First-principles data

Calculations on HfZrSe4 in C2/m with HISS yield a computed bandgap of 1.36 eV.
Calculations on AgSn2 in Fm-3m with PBEsol+D3(BJ) yield a computed bandgap of 0.00 eV.
Calculations on PbTa2O6 in P4/mmm (uniaxial strain ∥ [001]: +0.75%) with HLE16 yield a computed bandgap of 2.03 eV.
Calculations on double perovskite Ba2ScTaO6 in Fm-3m with DD-r²SCANH yield a computed bandgap of 5.35 eV. Experiment gives it a band gap of 4.66 eV (powder, diffuse reflectance).
Calculations on PtCu2Sn2 in P-6m2 with HSE06 yield a computed bandgap of 0.00 eV.
With evGW0@r²SCAN, we obtain for Ge3Si in R3m a computed bandgap of 1.00 eV.
Calculations on CaFAt in P4/nmm with rVV10 yield a computed bandgap of 2.78 eV.
With GW (G0W0@r²SCAN), we obtain for Cs3Bi2Br9 perovskite ((0001) biaxial strain, ε = +1.5%) a computed bandgap of 4.22 eV. Measurements on unstrained Cs3Bi2Br9 (layered vacancy-ordered triple perovskite, P-3m1) find an optical gap of 2.58 eV (powder, 300 K, diffuse reflectance).
With HISS, we obtain for Co2PtNiAl2 in P-4m2 a computed bandgap of 0.00 eV.
With HSEsol, we obtain for L12 Mn3Ge in Pm-3m (-1% biaxial strain in the (001) plane) a computed bandgap of 0.00 eV. As measured, unstrained Mn3Ge (phase not stated) has a band gap of 0 eV (a metal, no gap).
Calculations on Ba2CaO3 in C2/c with HSE06 yield a computed bandgap of 4.53 eV.
With GW (G0W0@r²SCAN), we obtain for Ca2Al2Se5 in P-3m1 a computed bandgap of 2.40 eV.
With TPSSh, we obtain for MgCu2GeTe4 in I-42m (remark: doubtful) a computed bandgap of 0.71 eV.
Calculations on InBiO4 in P2/c with HSE06 yield a computed bandgap of 1.28 eV.
Calculations on La3CuSnSe7 in P6_3 (uniaxial strain ∥ [11-20]: -4.5%) with RS-DDH yield a computed bandgap of 1.97 eV.
Calculations on Sc2HfZrN2O4 in C2 with DD-RSH-CAM+SOC yield a computed bandgap of 4.16 eV.
With HSE06, we obtain for BaSr3Mg2As2P2 in Cm a computed bandgap of 1.74 eV.
With HSE06, we obtain for Ni6GeAs in P4/mmm (lattice parameters set to Ni6SnAs values) a computed bandgap of 0.00 eV.
With DD-r²SCANH, we obtain for BSe in R-3m a computed bandgap of 2.86 eV.
With PBEsol, we obtain for Ga2Al4Sb3As3 in Pmm2 a computed bandgap of 0.54 eV.
With rVV10, we obtain for MgGa2Te4 in R-3m a computed bandgap of 0.00 eV.
With rVV10, we obtain for Ga2Se2Te in R-3m a computed bandgap of 0.00 eV.
With PBEsol+DMFT, we obtain for MgLu2CoO6 in R-3 a computed bandgap of 0.51 eV.
With r²SCANh, we obtain for Ca4Sn2SeS7 in Pm a computed bandgap of 1.57 eV.